Calculated properties

CaMnAs2O7 [P21/c] by r²SCAN+U → V/N 13.9 Å³ per atom
vanadium tungsten aluminum carbide (V3WAl2C2) [P3m1, no. 156] by r²SCAN → V/N 12.2 Å³ per atom
AgPdO(AsO4) [C2/c, no. 15] by r²SCAN → V/N 12.3 Å³ per atom
Sc2Mg3 intermetallic [P4/mmm, no. 123] by r²SCAN → V/N 23.1 Å³ per atom
Zn3SiAs4 [Pmn21, no. 31] by r²SCAN → V/N 21.7 Å³ per atom
CsAt [Pm-3m, no. 221] by r²SCAN+rVV10 → V/N 50.0 Å³ per atom
cobalt aluminum silicide (CoAl6Si2) [P-62m, no. 189] by r²SCAN → V/N 15.1 Å³ per atom
GdCrSeO6 [P-31c, no. 163] by r²SCAN+U → V/N 11.7 Å³ per atom
Rb2K2Sb2O5 [Cm, no. 8] by r²SCAN → V/N 22.5 Å³ per atom
nickel copper germanide (Ni6Cu5Ge) [Immm, no. 71] by r²SCAN → V/N 11.0 Å³ per atom
C17H15BrO3S [P-1, no. 2] by r²SCAN+rVV10 → V/N 9.9 Å³ per atom
barium palladium copper germanide (BaPdCuGe2) [I-4m2, no. 119] by r²SCAN → V/N 21.3 Å³ per atom
potassium bismuth plutonium oxide (K4BiPu3O12) [I4/mmm, no. 139] by r²SCAN → V/N 15.8 Å³ per atom
Tl2OsBr2Cl4 [C2/m] by r²SCAN+rVV10 → V/N 26.7 Å³ per atom
La2CrSbO7 [Imma, no. 74] by r²SCAN+U → V/N 13.3 Å³ per atom
La6Rh3Zn [P21/m] by r²SCAN → V/N 29.9 Å³ per atom
zirconium copper germanide (ZrCuGe) [P4/nmm, no. 129] by r²SCAN → V/N 16.3 Å³ per atom
HoSbO4 [P21/c, no. 14] by r²SCAN → V/N 12.3 Å³ per atom
cerium copper silicide (CeCu2Si2) [I4/mmm, no. 139] by r²SCAN → V/N 16.4 Å³ per atom; vs experimental value: volume 16.59 Å³/atom (198 K, diffraction)
SrPd4In2Ga intermetallic [R-3m, no. 166] by r²SCAN → V/N 20.0 Å³ per atom
cubic Laves phase ZrMo2 by r²SCAN → V/N 18.3 Å³ per atom; vs experimental value: volume 18.36 Å³/atom (diffraction)
CaAl2Ge2 [P63/mmc] by r²SCAN → V/N 21.7 Å³ per atom; vs experimental value: CaAl2Ge2 (P-3m1): volume 21.68 Å³/atom (293 K, diffraction)
Li2MnGeCl6 [R3, no. 146] by r²SCAN+U → V/N 21.4 Å³ per atom
Tl2CdGeSe4 [I-42m, no. 121] by r²SCAN+rVV10 → V/N 26.9 Å³ per atom
sodium scandium titanium sulfide (Na2ScTiS4) [P2/m, no. 10] by r²SCAN → V/N 19.4 Å³ per atom
lanthanum cobalt sulfide (La12Co5S) [C2/m, no. 12] by r²SCAN+rVV10 → V/N 30.0 Å³ per atom
Hf3ZrMn8 intermetallic [R3m, no. 160] by r²SCAN → V/N 15.9 Å³ per atom
C17H14Cl2N2O2 [P-1, no. 2] by r²SCAN+rVV10 → V/N 9.8 Å³ per atom
ScCu5Au6 intermetallic [Cmmm, no. 65] by r²SCAN → V/N 15.3 Å³ per atom
IrPdZnSn intermetallic [I-4m2, no. 119] by r²SCAN → V/N 15.6 Å³ per atom
cesium neodymium chromium oxide (CsNdCr2O8) [P2/c, no. 13] by r²SCAN → V/N 16.8 Å³ per atom
lanthanum platinum arsenide (LaPtAs) [I41md, no. 109] by r²SCAN → V/N 22.7 Å³ per atom